Computed values

C8H6BrN3O2 (P-1, #2), under biaxial strain of +1.2% in the (001) plane by HSE06+D3(BJ) => calculated band gap E_g 3.81 eV
C26H16O2 (P2_1/c, #14), under biaxial strain of +3% in the (010) plane by r2SCAN+D3(BJ)-ATM => electron effective mass m* 2.14 m_0
VRe (Pm-3m, #221) by HSE06 (remark: doubtful: it includes the strain energy of another functional's geometry) => ΔE_f -0.54 eV/atom
Cr3C2 (Cmcm, #63), under biaxial strain of +2% in the (001) plane by HSE06 => mean atomic volume 8.8 A^3/atom [expt.: unstrained Cr3C2 (Pnma): volume 8.98 Å³/atom (diffraction)]
K2PdH6 (Fm-3m, #225) by HSE06 => ρ_calc 2.303 g cm⁻³, mean nearest-neighbour distance 1.913 Å, a-axis length 8.193 Å, average distance from the K site to its 12 nearest neighbors 2.928 Å
C4H9NO2S (P-1) by r2SCAN+D3(BJ) (remark: doubtful: the cell isn't fully relaxed) => mean atomic volume 8.5 A^3/atom [expt.: volume 8.90 Å³/atom (275 K, diffraction)]
MoTaNb2W4 (C2/m, #12) by PBEsol => calculated band gap E_g 0.00 eV
NiSi2P3 (Cm, #8), atomic ordering with Cm symmetry by MACE-MPA-0 (machine-learned potential) => mean atomic volume 17.2 A^3/atom
tetragonal InTe (I4/mcm), +2.4% uniaxial strain along [001], other dimensions held by SCAN => calculated lowest direct band-gap energy E_dir 0.396 eV [expt.: unstrained InTe (I4/mcm): band gap 0.22 eV (polycrystal, optical absorption)]
InGaS2Se (Cmc2_1, #36) by r2SCAN+D3(BJ) => electron effective mass m* 0.21 m_0
Zr8V3CrIr4 (Pm-3m) by PET-OMat-S (machine-learned potential) => bulk modulus K 171 GPa
Cd3Hg2Se3Te2 (R3m, #160), at 4 gigapascals by SOGGA => calculated band gap E_g 0.00 eV
Ti8Co (I4/mmm, #139), at 12 gigapascals by PET-OMAD-S (machine-learned potential) => mean atomic volume 14.1 A^3/atom
RuCrSb2 (Pmc2_1, #26), udud magnetic order by AM05 => near-Fermi-level density of states (DOS, window half-width ≈ 0.4 eV) 0.756 states/eV per atom, largest local magnetic moment (spin contribution) 2.433 μB, E − E(FM start) 103.3 meV per Cr atom
ordered Zr0.5Ti2.5S4 (Cmmm, #65) by MACE-MPA-0 (machine-learned potential) => bulk modulus K 68 GPa
TiW2Al6 (C222, #21), at 6 gigapascals by TM => calculated band gap E_g 0.00 eV